r2SCAN predicts that BaCaNi (P21/m) (-1% uniaxial strain along [100]) has a volume per atom of 35.2 Å3/atom. r2SCANh gives ordered ZnTe0.5S0.5 (#26) (remark: doubtful: it includes the strain energy of another functional's geometry) an energy relative to the composition-weighted average of ZnS and ZnTe in their P63mc forms of 47.05 meV/atom. PBEsol predicts that Ru2YbSi2 (#139) has a volume per atom of 16.2 Å3/atom. PBEsol predicts that CuV3 (#65) (under 10 GPa pressure) has a computed bandgap energy of 0.00 eV. HSE06 gives ordered Hf0.75Zr0.25O2 (#6) (remark: doubtful: it includes the strain energy of another functional's geometry) an energy relative to the composition-weighted average of HfO2 and ZrO2 in their Pnma forms of 0.559 meV/atom. DD-r2SCANH predicts that ordered Mg0.2Hg0.4Zn0.4Te (#119) has a computed E_g (direct) of 1.244 eV. r2SCAN predicts that MnV2 (#139) (under biaxial strain of -1.5% in the (110) plane) has a lattice parameter a of 2.873 angstrom, a c lattice constant of 8.677 angstrom, a theoretical density of 7.277 g/cm3, an average distance from each atom to its closest neighbor of 2.439 angstrom, a shortest Mn nearest-neighbour distance of 2.439 angstrom and a d_max from Mn to its first coordination shell of 2.487 angstrom. rVV10 gives InPCl6 (#149) a minimum optical phonon frequency ω_min at the Γ point (imaginary modes negative) of -37.68 cm⁻¹. r2SCAN+D4 predicts that Zn3CdMg2Se6 (#156) (remark: doubtful: it includes the strain energy of another functional's geometry) has an E_form of -1.01 eV per atom. r2SCAN gives RuNiCu4 (P4/mmm) an E_form of 0.13 eV per atom. PBEsol predicts that Zn4SSe3 (P-43m) (at 6 GPa) (remark: without LO-TO splitting) has a top zone-centre optical mode of 328 cm⁻¹. r2SCAN predicts that NbTiHfN3 (#107) (under 4.5 GPa pressure) (remark: without LO-TO splitting) has a top zone-centre optical mode of 669 cm⁻¹. rSCAN predicts that ordered Sc0.5In0.5N (#160) has an electron band mass of 0.22 mₑ. PBEsol gives orthorhombic SnWO4 a volume per atom of 13.6 Å3/atom. In experiments on SnWO4 (Pnna), the volume is 13.65 Å³/atom (diffraction). HISS gives Cs2HgBr (Cmcm) (remark: doubtful) a density of states N(E) averaged over approximately E_F ± 0.2 eV of 0.451 states/eV per atom. WC predicts that Pt3Re (#139) has a density of states N(E) averaged over approximately E_F ± 0.2 eV of 0.665 states/eV per atom and an average electron speed at the Fermi level of 5.141 10⁵ m/s. r2SCAN predicts that Al2Pt3Mo (#123) (lattice fixed to that of MoRh3Al2) has a density of states N(E) averaged over approximately E_F ± 0.2 eV of 0.587 states/eV per atom. PET-OMat-S (machine-learned potential) predicts that Sc3GaAlN5 (R3m) has a C44 of 39.42 GPa, a Poisson's ratio (Hill) of 0.322, a polycrystalline longitudinal sound velocity of 7.707 km s⁻¹, a transverse wave speed c_T in a polycrystalline solid of 3.951 km s⁻¹ and a Debye temperature Θ_D from the average sound velocity of 556.5 K. PBEsol predicts that CrB-type CaSi (#63) ([100] axis strained uniaxially by -1%) has a minimum optical phonon frequency ω_min at the Γ point (imaginary modes negative) of 154.2 cm⁻¹, an e-ph coupling constant of 0.253 and an electron mean free path (EMFP) at 300 K of 8.955 nm. WC gives Ag3Ru (#187) a computed bandgap energy of 0.00 eV. r2SCAN predicts that CdAuRhY (#47) has a theoretical density of 10.77 g/cm3, an average distance from each atom to its closest neighbor of 2.873 angstrom, a lattice parameter a of 3.646 angstrom, a b-axis lattice constant of 4.440 angstrom, a c lattice constant of 4.773 angstrom and a Cd-site bond length averaged over the 12 nearest neighbours of 3.045 angstrom. HSE06 predicts that AlCuIrMg (#216) has a C44 of 93.36 GPa and a Poisson's ratio (Hill) of 0.338. PBEsol gives AlAuZr (#216) a Voigt–Reuss–Hill shear modulus of 57.66 GPa, a VRH Young's modulus of 150.5 GPa, a C11 of 191.4 GPa, a C12 of 97.01 GPa and a C44 of 65.92 GPa. optB86b-vdW gives SnGaCu (#129) a density of states N(E) averaged over approximately E_F ± 0.2 eV of 0.376 states/eV per atom. r2SCAN+rVV10 gives PbB2S3F2 (#157) (remark: doubtful) a harmonic mean of the directional hole effective masses of 0.541 mₑ and a highest zone-center phonon frequency of the computed cell of 1020 cm⁻¹. r2SCAN gives ordered LiVSe0.5S2.5 (#1) a highest zone-center phonon frequency of the computed cell of 551.4 cm⁻¹ and an energy relative to the composition-weighted average of LiVSe3 and LiVS3 in their Cm forms of -4.098 meV/atom. LDA (VWN)+SOC gives RhAg (P-3m1) a density of states N(E) averaged over approximately E_F ± 0.2 eV of 1.114 states/eV per atom and an average electron speed at the Fermi level of 3.284 10⁵ m/s. SG4 gives SnIn2 (#12) a volume per atom of 25.7 Å3/atom. HSE06 predicts that BiMgBaH (#156) has an E_form of -0.76 eV per atom. r2SCAN predicts that Al5ScN6 (#115) (under biaxial strain of -0.8% in the (110) plane) has a volume per atom of 11.0 Å3/atom. PBEsol predicts that ScYGe (#129) has a minimum optical phonon frequency ω_min at the Γ point (imaginary modes negative) of 92.22 cm⁻¹, a ρ_ph(300 K) in the ab plane of 78.72 μΩ·cm, a phonon-limited resistivity along the c axis at 300 K of 87.01 μΩ·cm, an e-ph coupling constant of 0.343 and an electron mean free path (EMFP) at 300 K of 2.657 nm. HSE06 predicts that ordered LiScS0.5Te1.5 (#5) (lattice fixed to that of Li2In2STe3) has a computed E_g (direct) of 2.765 eV.